Q: What does r2SCAN meta-GGA give for Ga4PN3 (P-43m)?
A: The calculated band gap is 0.16 eV.

Task: estimate the DFT (PBEsol) result for the (11-20) surface of YZnPO (R-3m) (9.6 Å slab).
Answer: calculated band gap 1.19 eV

Task: estimate the PBE0@PBE result for GaAlInP2As (Cm).
Answer: calculated band gap 2.44 eV

Q: What does HSE06@PBE give for 3R-MoS2 (R3m)?
A: The calculated band gap is 1.23 eV.

Task: estimate the DFT (PBEsol) result for the (100) surface of SrCu2As2 (I4/mmm) (8.3 Å film).
Answer: calculated band gap 0.00 eV
In the lab, bulk SrCu2As2 (I4/mmm) shows a band gap of 0 eV (metallic, no gap).

Task: estimate the LAK result for Li2AgBi (F-43m).
Answer: calculated band gap 0.00 eV

Q: What does r2SCAN meta-GGA give for the (110) surface of Na3Cl2Br (I4/mmm) (11.4 Å film)?
A: The calculated band gap is 5.55 eV.

Q: What does r²SCAN+rVV10 give for MnCo2Ni (Pmm2)?
A: The calculated band gap is 0.00 eV.

Q: What does HSE06@PBE give for the (11-20) surface of NaLiCl2 (R-3m) (7.5 Å film)?
A: The calculated band gap is 6.06 eV.

Q: What does PBE+rVV10L give for the (010) surface of ZrTiSi2 (Pmn21) (13.4 Å film)?
A: The calculated band gap is 0.00 eV.

Q: What does HSE06 hybrid DFT give for In5GaAl2P6Sb2 (Fmm2)?
A: The calculated band gap is 1.06 eV.

Q: What does r2SCAN meta-GGA give for chalcopyrite AgGaS2 (I-42d)?
A: The calculated band gap is 1.51 eV.
In the lab, it shows a band gap of 2.75 eV (chalcopyrite).

Q: What does LAK give for the (0 1 0) surface of HgZn3S4 (Cm) (7.7 Å slab)?
A: The calculated band gap is 2.64 eV.

Q: What does HSE06 hybrid DFT give for the (11-20) surface of Hg3S2Te (P3m1) (8.8 Å film)?
A: The calculated band gap is 1.43 eV.

Task: estimate the HSE06@PBE result for the (0 1 0) surface of monoclinic gallium(III) sulfide (Cc) (13.1 Å slab).
Answer: calculated band gap 2.73 eV
In experiments on bulk Ga2S3 (Cc), the band gap is 3.2 eV.

Task: estimate the revPBE+D3(BJ) result for the (0 0 1) surface of cadmium (Fm-3m) (13.5 Å slab).
Answer: calculated band gap 0.00 eV
When bulk Cd (phase not stated) is measured, the band gap is 0 eV (metallic, no gap).

Q: What does HSE06@PBE give for ZrO2 (P42/nmc)?
A: The calculated band gap is 6.11 eV.
Experimentally, it has a band gap of 5.8 eV (tetragonal).

Q: What does DFT (PBE) give for the (0 1 0) surface of Sb4SeTe5 (C2/m) (8.5 Å slab)?
A: The calculated band gap is 0.62 eV.

Task: estimate the DFT-LDA result for the (100) surface of FeB-type HfSi (Pnma) (13.6 Å film).
Answer: calculated band gap 0.00 eV

Q: What does HSE06 hybrid DFT give for InGaAs2 (P3m1)?
A: The calculated band gap is 0.45 eV.
In experiments on Ga0.5In0.5As (alloy), the band gap is 0.8 eV (polycrystal, 100 K, direct, n = 5e16 to 2.5e18 cm-3, photoconductivity).

Task: estimate the HSE06@PBE result for Ga3Te2Se (C2/m).
Answer: calculated band gap 1.25 eV
Experimentally, Ga3Te2Se (alloy, C2/m) has a band gap of 1.78 eV (nanostructure, room-temperature photoluminescence).

Task: estimate the HSE06 hybrid DFT result for In4Ga2P3Sb2As (Cm).
Answer: calculated band gap 0.65 eV

Task: estimate the LAK result for InScO3 (C2/m).
Answer: calculated band gap 3.79 eV

Task: estimate the HSEsol result for the (110) surface of HgTe (F-43m) (11.8 Å film).
Answer: calculated band gap 0.85 eV
Experiment gives bulk HgTe (F-43m) a band gap of 0.0 eV (300 K).

Task: estimate the r2SCAN meta-GGA result for the (010) surface of TaVO5 (P21/m) (5.6 Å film).
Answer: calculated band gap 2.44 eV

Task: estimate the HSE06@PBE result for In5GaTe2Se4 (Cm).
Answer: calculated band gap 0.55 eV

Task: estimate the HSE06 hybrid DFT result for an ultrathin sheet of LiCuHf2Se5 (Cmcm) (number of layers: 2).
Answer: calculated band gap 1.09 eV

Q: What does HSE06@PBE give for the (0 0 1) surface of NaBiO2 (C2/c) (9.6 Å slab)?
A: The calculated band gap is 2.97 eV.

Task: estimate the r2SCAN meta-GGA result for CuAgBr2 (P-4m2).
Answer: calculated band gap 0.80 eV

Q: What does r²SCAN+rVV10 give for an ultrathin sheet of Mo2S3Se (P21/m) (number of layers: 3)?
A: The calculated band gap is 1.09 eV.
Experimentally, Mo2S3Se (alloy, P63/mmc) has an optical gap of 1.79 eV (1 layer, photoluminescence).

Q: What does B3LYP give for BaSrZrTiO6 (Pmm2)?
A: The calculated band gap is 4.22 eV.

Task: estimate the HSE06@PBE result for a sheet of Bi2SbAsSeTe5 (Pm) (1 layer).
Answer: calculated band gap 0.92 eV